tetradymite-type Sb2SeTe2, Cl_Se, biaxially strained by -0.8% in the ordered crystal's own (0001) plane, 1 out of 7; r²SCAN+D4; theoretical energy gap between occupied and unoccupied states 0.000 eV
(110) GaSb surface, t_film = 4.3 Å; PBE0@PBE; ionization potential 5.46 eV [measured: ionisation energy 4.76 eV (single crystal, (110) face, photoelectric threshold)]
(010) monoclinic ordered In0.5Ga0.25Al0.25Sb surface (No. 8), t_film = 6.8 Å; GGA-PBE; ionization potential 4.68 eV
(11-20) rhombohedral ordered In0.6Ga0.2Al0.2As surface (No. 160), t_film = 4.2 Å; GGA-PBEsol; theoretical smallest valence-to-conduction band gap at the same k-point 1.734 eV
(010) monoclinic Cu2SnS3 surface (No. 9), t_film = 17.1 Å; SCAN; CBM depth below vacuum 4.94 eV
monoclinic ordered GeSe0.75S0.25 (No. 6); DFT-LDA; theoretical energy band gap 0.73 eV [measured: GeSe0.75S0.25 (alloy, Pnma): band gap 1.27 eV (nanostructure, diffuse reflectance)]
CsRbHfF6 (P3m1); GGA-PBEsol; CBM effective mass 0.51 mₑ
tetragonal ScAl3 (No. 123), biaxially strained by -1.5% in the (001) plane; GGA-PBE; cell length a 4.044 Å; lattice parameter c 4.132 Å
C14 Laves phase KAu2 (No. 194); PBE+D3 (remark: doubtful: it includes the strain energy of another functional's geometry); formation energy from the elements -0.14 eV per atom
MoRu3Cu2 (P-6m2), Au substituting for Ru (next to 3 Cu, 3 Mo and 6 Ru), 16.7% Au; DFT-LDA; electronic density of states near the Fermi level (within about 0.4 eV) 0.936 states/eV per atom
monoclinic B5NP4 (No. 8), V_P⁰ (site 1 of 4), 30 atoms per supercell, pure elements as reference; PET-OMat-S (machine-learned potential); ΔE_f 4.67 eV
(11-20) rhombohedral Li4PCl surface (No. 166), t_film = 10.5 Å; GGA-PBE; ionization potential 4.04 eV
Ge3C (P-4m2); PET-OMat-S (machine-learned potential); mean atomic volume 17.3 Å³ per atom
cubic ordered BaZr0.5Ti0.5O3 (No. 225); GGA-PBE; mean atomic volume 14.2 Å³ per atom
hexagonal Ti3Se4 (No. 176), V_Se⁰ (6-fold site), in the titanium-rich limit, using a cell of 28 atoms; GGA-PBE; ΔE_f 1.29 eV
(100) D022 TaPd3 surface, t_film = 5.9 Å; DFT-LDA (remark: doubtful: it includes the strain energy of another functional's geometry); surface energy γ 2.69 J/m²
(11-20) trigonal ordered Ga0.5Al0.5N surface (No. 156), t_film = 7.9 Å; GGA-PBE; ionization potential 5.70 eV
tetragonal ZrGeTe (No. 129); WC; theoretical energy gap between occupied and unoccupied states 0.000 eV
1T-PtSe2, two-dimensional structure, 4 monolayers; PBE+D3(BJ); ⟨d_NN⟩ 2.522 Å; thickness between the outermost atoms 17.24 Å; average interlayer distance d 4.880 Å
Hf3S5Te, Sb_Te in a sheet, sublattice concentration 1/4; SevenNet-l3i5 (machine-learned potential); substitution energy 1.56 eV
rhombohedral RbCd4As3 (No. 166), C_As (4-fold site), dopant: C, 8.33%; revPBE+D3(BJ); electronic density of states near the Fermi level (within about 0.4 eV) 0.136 states/eV per atom
(110) pyrite-type CoTe2 surface, t_film = 8.9 Å; r²SCAN; WF 4.79 eV
ordered Hf0.5Zr0.5S3, two-dimensional structure; GGA-PBEsol; ⟨d_NN⟩ 2.331 Å; thickness between the outermost atoms 5.849 Å; cell length a 6.199 Å; b-axis lattice constant 6.201 Å; mean bond length at the Zr site for 8-fold coordination 2.619 Å; mean bond length at the Hf site for 8-fold coordination 2.599 Å
hexagonal TiO2 (No. 194); WC; mean atomic volume 24.2 Å³ per atom [measured: TiO2 (P42/mnm): volume 10.39 Å³/atom (diffraction)]
cuprite (Cu2O), (111) slab, t_film = 9.8 Å; DFT-LDA; CBM depth below vacuum 4.21 eV [measured: Cu2O (Pn-3m): electron affinity 3.1 eV (approximate value)]
KFe2As2 (I4/mmm); GGA-PBE; cell length a 3.735 Å; lattice parameter c 14.23 Å; density 5.028 g/cc; ⟨d_NN⟩ 2.552 Å; minimum atomic pair distance r_min 2.339 Å [measured: a = 3.825, c = 13.785 Å (1.7 K, neutron powder diffraction)]
B3 AlP; GW (G₀W₀@PBE); theoretical energy band gap 2.24 eV [measured: band gap 2.5 eV]
cubic ordered Cd0.75Zn0.25Se (No. 215); AM05; theoretical energy band gap 0.58 eV
trigonal ordered Hf0.75Zr0.25Se2 (No. 164), V_Hf⁰ (site 1 of 2), 36-atom supercell; PBE+D3(BJ); mean outward displacement of first-shell atoms from the defect site -0.130 Å; largest displacement magnitude among host-lattice atoms 0.136 Å
monoclinic LiCrO2 (No. 12), V_Li⁰, 32-atom supercell; GGA-PBE; mean outward displacement of first-shell atoms from the defect site 0.066 Å; largest displacement magnitude among host-lattice atoms 0.122 Å
(001) PbCl2-type BaI2 surface, t_film = 10.8 Å; rSCAN; ionization potential 6.97 eV
Pt3PdBi8 (R-3), (0001) surface, 3.9 Å film; GGA-PBE; ⟨d_NN⟩ 2.934 Å; z_max − z_min of the slab's atomic positions 1.853 Å; minimum atomic pair distance r_min 2.930 Å